According to Stillinger-Weber (force field), CdZn2Se3 (P3m1, trigonal) has a volume per atom of 24 Å3/atom.
According to DFT (PBE), Au5Ag (C2/m, monoclinic) has a volume per atom of 18 Å3/atom.
At the DFT (PBEsol) level, Si2CGe (P3m1, trigonal) shows a volume per atom of 15 Å3/atom.
As measured, Ni (Fm-3m) has a volume of 10.94 Å³/atom (293 K, diffraction). At the DFT (PBEsol) level, Ni (Fm-3m) shows a volume per atom of 10 Å3/atom.
At the DFT (PBEsol) level, VW2Si3Ge3 (Cm) shows a volume per atom of 14 Å3/atom.
At the DFT (PBE) level, ordered In0.5Ga0.5As0.875P0.125 (Pm, monoclinic) shows a volume per atom of 26 Å3/atom.
In experiments on Si (Fd-3m), the volume is 20.02 Å³/atom (diffraction). At the DFT (PBEsol) level, c-Si shows a volume per atom of 20 Å3/atom.
According to MACE-MPA-0 (machine-learned potential), Ag6AsPO8 (P23) has a volume per atom of 15 Å3/atom.
According to rVV10, Pt4O4SeS3 (P3m1, trigonal) has a volume per atom of 15 Å3/atom.
At the PET-OMat-S (machine-learned potential) level, CdSnTe3 (R3m) shows a volume per atom of 31 Å3/atom.
At the MACE-MPA-0+D3(BJ) (machine-learned potential) level, ordered Cd0.5Zn0.5Te (Cm, monoclinic) shows a volume per atom of 32 Å3/atom.
At the DFT (PBEsol) level, ordered Zr0.25Ti0.75SO (Cm, monoclinic) shows a volume per atom of 19 Å3/atom.
At the DFT (PBEsol) level, YAl4N5 (C2/m, monoclinic) shows a volume per atom of 10 Å3/atom.
According to DFT (PBEsol), Sn2ZrGeSi4O16 (Fmmm, orthorhombic) has a volume per atom of 10 Å3/atom.
At the DFT (PBE) level, BaCu (P63/mmc) shows a volume per atom of 36 Å3/atom.
At the DFT (r2SCAN) level, ordered Mg0.75Zn0.25Te0.5Se0.5 (Cmmm, orthorhombic) shows a volume per atom of 23 Å3/atom.
At the PET-OMat-S (machine-learned potential) level, ordered Hf0.5Zr0.5O2 (P21/c, monoclinic) shows a volume per atom of 13 Å3/atom.
At the DFT (PBEsol) level, InGaAl4N6 (Cm, monoclinic) shows a volume per atom of 11 Å3/atom.
In the lab, GaAs (F-43m) shows a volume of 22.59 Å³/atom (diffraction). At the PET-OMat-S+D3(BJ) (machine-learned potential) level, zinc-blende GaAs (F-43m, cubic) shows a volume per atom of 23 Å3/atom.
At the DFT (LDA) level, ordered HfSn0.5Ge0.5O4 (Pm, monoclinic) shows a volume per atom of 11 Å3/atom.
At the PET-MAD-S 1.6 (machine-learned potential) level, RbGaF4 (I-4m2, tetragonal) shows a volume per atom of 17 Å3/atom.
At the EAM (force field) level, Pt3Au2Ag (Amm2, orthorhombic) shows a volume per atom of 16 Å3/atom.
Experimentally, CaCO3 (R-3c) has a volume of 12.27 Å³/atom (diffraction). At the PBE+U level, calcite CaCO3 (R-3c) shows a volume per atom of 13 Å3/atom.
According to DFT (r2SCAN), ordered InAs0.75P0.25 (P-43m, cubic) has a volume per atom of 28 Å3/atom.
According to DFT (PBEsol), RbK2AuO (P4/mmm, tetragonal) has a volume per atom of 29 Å3/atom.
At the PET-OMAD-S+D3(BJ) (machine-learned potential) level, WPBr (R3m, rhombohedral) shows a volume per atom of 18 Å3/atom.
At the DFT (LDA) level, ordered SnSi1.5Ge1.5C (R3m, rhombohedral) shows a volume per atom of 19 Å3/atom.
At the DFT (PBEsol) level, ordered SrTe0.75S0.25 (Pm-3m, cubic) shows a volume per atom of 34 Å3/atom.
At the DFT (PBEsol) level, NiRu3Al4 (Im-3m) shows a volume per atom of 13 Å3/atom.
According to DFT (PBE), CeFeSi (P4/nmm) has a volume per atom of 18 Å3/atom.
According to PBE+D3(BJ), GeSSe (P3m1) has a volume per atom of 21 Å3/atom.
According to PET-MAD-S 1.6 (machine-learned potential), Sc4AlInN6 (Cm) has a volume per atom of 11 Å3/atom.